Simulation summary

| compound | symmetry | system | lab value | method | remark | top zone-centre optical mode [cm^-1] |
|---|---|---|---|---|---|---|
| Ge3Si | #186 | sheared by +3% between the [0001] and [1-100] axes | - | PBEsol | without LO-TO splitting | 396 |
| Lu2ScNb | #25 | - | - | PET-OMat-S (machine-learned potential) | without LO-TO splitting | 185 |
| SnGeO2 | P4/nmm | +3% uniaxial strain along [110], other dimensions held | - | rev-vdW-DF2 | without LO-TO splitting | 508 |
| molybdenum ditelluride (MoTe2) | - | two-dimensional crystal | - | PET-OMat-S (machine-learned potential) | without LO-TO splitting | 291 |
| beta-cuprous chloride | - | biaxial ε_∥ = +3%, (0001) plane | unstrained CuCl (F-43m): highest zone-centre phonon = 173 cm⁻¹ (single crystal, 80 K, Raman) | PBEsol | without LO-TO splitting | 257 |
| Pb3S2Se | #139 | biaxial ε_∥ = +1%, (001) plane | - | LDA | without LO-TO splitting | 194 |
| hexagonal diamond Si | P63/mmc | -0.5% biaxial strain in the (10-10) plane | unstrained Si (4-layer polytype, P63/mmc): highest zone-centre phonon = 516 cm⁻¹ (powder, Raman at room temperature) | PET-OMAD-S (machine-learned potential) | without LO-TO splitting | 503 |
| CdZnS2 | #156 | - | - | PBEsol | without LO-TO splitting | 326 |
| Cs2ClBr | #99 | - | - | PBE | without LO-TO splitting | 135 |
| gallium antimonide (GaSb) | - | uniaxial [001] strain of +1.6% | unstrained GaSb (zinc blende, F-43m): highest zone-centre phonon = 225.6 cm⁻¹ (Raman scattering) | PBE | without LO-TO splitting | 215 |
| rhombohedral perovskite potassium niobium oxide | - | - | highest zone-centre phonon = 600 cm⁻¹ (A1(TO) frequency) | PET-OMAD-S (machine-learned potential) | without LO-TO splitting | 555 |
| Ru3Ni | #187 | - | - | PBE | without LO-TO splitting | 267 |
| cotunnite hafnia | - | - | HfO2 (P21/c): highest zone-centre phonon = 773 cm⁻¹ (Raman scattering) | PBE | without LO-TO splitting | 681 |
| IrPt2PdSi4 | #6 | - | - | SevenNet-0 (machine-learned potential) | without LO-TO splitting | 339 |
| GeSi3 | #160 | biaxial ε_∥ = -1.2%, (0001) plane | Si0.75Ge0.25 (diamond-type random alloy, Fd-3m): highest zone-centre phonon = 502 cm⁻¹ (film, 300 K, Raman scattering) | MACE-MPA-0 (machine-learned potential) | without LO-TO splitting | 414 |
| SnSi5 | #156 | sheared by +2.4% between the [0001] and [11-20] axes | - | r2SCAN | without LO-TO splitting | 494 |
| Li4In2GaAs | R-3m | - | - | MACE-MPA-0 (machine-learned potential) | without LO-TO splitting | 320 |
| Nb3WO8 | #65 | - | - | CHGNet 0.3.0 (machine-learned potential) | doubtful: it relaxed to a cell whose proportions differ from the given one's by over 8%; without LO-TO splitting | 454 |
| Al2PAs | #156 | biaxial ε_∥ = +2%, (0001) plane | - | GFN1-xTB (tight binding) | without LO-TO splitting | 380 |
| CaF2-type cobalt disilicide | - | biaxial ε_∥ = +0.8%, (001) plane | - | MACE-MPA-0 (machine-learned potential) | without LO-TO splitting | 323 |
| Ga4P2AsSb | #38 | - | - | PBE | without LO-TO splitting | 329 |
| chromium tantalate (CrTaO4) | #65 | - | - | MACE-MPA-0 (machine-learned potential) | without LO-TO splitting | 793 |
| rhombohedral trinickel diselenide | - | -1.5% biaxial strain in (0001), no Poisson relaxation | - | LDA | without LO-TO splitting | 310 |
| anatase (titania) | - | biaxial ε_∥ = +2%, (001) plane | unstrained TiO2 (anatase, I41/amd): highest zone-centre phonon = 639 cm⁻¹ (powder, Raman) | Buckingham (force field) | without LO-TO splitting | 746 |
| 15R-silicon carbide | #160 | - | highest zone-centre phonon = 965 cm⁻¹ (15R, Raman) | PBE | without LO-TO splitting | 911 |
| CdBrI | - | sheet, +1.6% biaxial strain in its plane | - | PBEsol | without LO-TO splitting | 157 |
| Ba2CaTi3O9 | #35 | - | - | rigid-ion Morse (force field) | doubtful; without LO-TO splitting | 734 |
| rock salt titanium monocarbide | - | - | - | PW91 | without LO-TO splitting | 509 |
| YAlN2 | #12 | - | - | PET-OMAD-S (machine-learned potential) | without LO-TO splitting | 785 |
| MgYAuPb | #216 | - | - | PBE | doubtful: the k-mesh, or the interpolation on it, may be too coarse; without LO-TO splitting | 161 |
| MnZnPd2 | Pmmm | - | - | PET-OMat-S (machine-learned potential) | without LO-TO splitting | 212 |
| CdHgTe2 | P3m1 | -3% uniaxial strain along [11-20], other dimensions held | - | PET-OMAD-S (machine-learned potential) | without LO-TO splitting | 153 |